Crystal	Space group	System	Method	Computed electronic band gap [eV]	expt.
Bi2CrAlO6	R3	-	r2SCAN	2.22	-
HfPt2S3Se3	P3m1	-	HISS	1.14	-
BiTeF	P63mc	-	optPBE-vdW	1.15	-
Rb3AuBr2	I4/mmm	-	DD-r²SCANH	4.88	-
Rh3Pt3Au2Zn4	I4/mmm	under uniaxial strain of -2.4% in the [001] direction	HSE06	0.00	-
YScCu2Ga2	P-3m1	at 6 GPa	HSE06	0.00	-
Ba3GeO5	P-43m	-	HSE06	3.86	-
VWGe4	C2/m	-	BEEF-vdW	0.00	-
PbCd2SSe2	P3m1	-	sX-LDA	0.71	-
SrLiSb	P-6m2	-	HSE06	0.81	-
HgGa2Se2	R-3m	-	HSE06	1.95	-
BaPdSiGe2	I4mm	+1% biaxial strain parallel to (100)	HSE06	0.00	-
ZnAl2B6	P6/mmm	on the lattice of MgAl2B6	HSE12s+SOC	0.00	-
KCuAgBiCl6	R3	-	HSE06	3.68	-
ordered CdSiP1.5Sb0.5	C2	using the Cd2Si2P3As cell parameters	GW (G0W0 from HSE06)	1.39	-
Ti4BN3	Pm-3m	on the lattice of Hf4BN3	r²SCAN+SOC	0.00	-
Y2CuTe	R3m	-	HSE06	0.00	-
ordered PtAl0.5Ga0.5	P4/mmm	-	HSE06	0.00	-
WTaSi2	P-6m2	using the WMoSi2 cell parameters	HSE06	0.00	-
GaN	-	strained +4.5% in shear between [1-100] and [11-20]	HISS	4.09	unstrained GaN (wurtzite, P63mc): band gap 3.4 eV (optical)
Cd2Zn2S3Te	P3m1	on the lattice of Mg2Zn2S3Te	HSE06	0.52	-
Ru5Ni	P-6m2	-	OFR2	0.00	-
Heusler TiRu2Ga	Fm-3m	-	TM	0.00	-
ordered Sc0.5Al0.5N	P3m1	uniaxially strained by -2.25% along [11-20], zero transverse strain	evGW@r²SCAN	4.94	-